Simulation summary

SrPdAuSi2 (I-4m2), +2.4% uniaxial strain along [110] by HSE06 hybrid DFT -> computed electronic band gap 0.00 eV
tin silicide SnSi11 (Pmm2, No. 25) by r2SCANh -> computed electronic band gap 0.81 eV
Ga2Al2N3P (P3m1), +1.6% uniaxial strain along [1-100] by HSE06 hybrid DFT -> computed electronic band gap 0.00 eV
tetragonal BaO2 (I4/mmm, No. 139), uniaxial ε_[100] = -3%, ε_⊥ = 0 by r2SCAN meta-GGA -> computed electronic band gap 2.77 eV
cesium rubidium telluride CsRbTe (F-43m, No. 216) by GGA-PBEsol -> computed electronic band gap 1.85 eV
HfZr4Se10 (P-3m1), +1% uniaxial strain along [11-20] by HSE06 hybrid DFT -> computed electronic band gap 0.98 eV
cadmium selenide CdSe (P4_2/mnm, No. 136) by LDA (VWN) -> computed electronic band gap 0.45 eV [experiment: CdSe (hexagonal, P63mc): band gap = 1.74 eV]
titanium bromide TiBr2 (R3m, No. 160), in the unit cell of TiCl2 by r2SCAN+rVV10 -> computed electronic band gap 0.61 eV
TiTaMnNi intermetallic (F-43m, No. 216), in the unit cell of TiTaMnIr by GGA-PBEsol -> computed electronic band gap 0.00 eV
Sn2PbSiO8 (Cmmm, No. 65) by rMS-RPBEl -> computed electronic band gap 0.60 eV
HgZn7S6Te2 (P3m1, No. 156), +2% biaxial strain parallel to (0001) by HSE06 hybrid DFT -> computed electronic band gap 1.05 eV
Ta4SnC2P (P-6m2, No. 187) by LAK -> computed electronic band gap 0.00 eV
beryllium zinc selenide BeZnSe2 (P-4m2, No. 115) by TASK -> computed electronic band gap 4.02 eV
ScMo5 intermetallic (P4/mmm, No. 123) by DFT-LDA -> computed electronic band gap 0.00 eV
cesium thallium chloride Cs2TlCl3 (Immm, No. 71), +1.5% biaxial strain parallel to (001) by SCAN+rVV10 -> computed electronic band gap 4.24 eV
indium gallium aluminum nitride InGaAl2N4 (P-42m, No. 111) by DSH -> computed electronic band gap 3.50 eV
cadmium arsenide CdAs2 (I4_122, No. 98), uniaxially strained by -0.8% along [110] by HSE06 hybrid DFT -> computed electronic band gap 0.89 eV [experiment: unstrained CdAs2 (tetragonal, I4122): band gap = 1.0 eV]
Cs3Rb2CuSb2 (R-3m) by r2SCAN meta-GGA -> computed electronic band gap 1.43 eV
lanthanum niobium oxide LaNbO4 (I4_1/a, No. 88), uniaxially strained by +1.5% along [001] by GGA-PBEsol -> computed electronic band gap 4.16 eV [experiment: unstrained LaNbO4 (monoclinic fergusonite, C2/c): band gap = 4.35 eV (powder, UV-vis diffuse reflectance)]
fluorite CdF2 (Fm-3m, No. 225) by HSE06 hybrid DFT -> computed electronic band gap 5.14 eV [experiment: band gap = 8.0 eV (cubic fluorite)]
Au2Si (Fm-3m) by TM -> computed electronic band gap 0.00 eV
Mo3Co intermetallic (Pm-3n, No. 223) by HSE06 hybrid DFT -> computed electronic band gap 0.00 eV
manganese zinc sulfide MnZnS2 (P-4m2, No. 115) by r2SCAN+SOC -> computed electronic band gap 2.01 eV
Ti4CO (P2/m, No. 10) by r2SCAN meta-GGA -> computed electronic band gap 0.00 eV
Ga3PAsSb (Cm, No. 8) by r2SCAN+rVV10 -> computed electronic band gap 0.76 eV
potassium calcium antimonide KCaSb (P6_3/mmc, No. 194), in the unit cell of KSrSb by HSE06 hybrid DFT -> computed electronic band gap 0.89 eV
ZrSeTe (C2/m, No. 12) by DFT-LDA -> computed electronic band gap 0.00 eV
Ruddlesden–Popper Sr3Ti2O7, +0.8% biaxial strain parallel to (001) by revM06 -> computed electronic band gap 5.42 eV [experiment: unstrained Sr3Ti2O7 (I4/mmm): band gap = 3.22 eV (powder, photoelectrochemical photocurrent spectrum)]
vanadium niobium carbide VNbC2 (P-6m2, No. 187), in the unit cell of TaNbC2 by HSE06 hybrid DFT -> computed electronic band gap 0.00 eV
calcium zinc gallium nitride CaZn2Ga2N4 (Cm, No. 8) by HSE06 hybrid DFT -> computed electronic band gap 2.18 eV
rubidium aluminum telluride RbAlTe2 (I4/mcm, No. 140), in the unit cell of KAlTe2 by GW (G0W0@r2SCAN) -> computed electronic band gap 3.09 eV
Sn2Si3 (R3m) by GGA-PBEsol -> computed electronic band gap 0.00 eV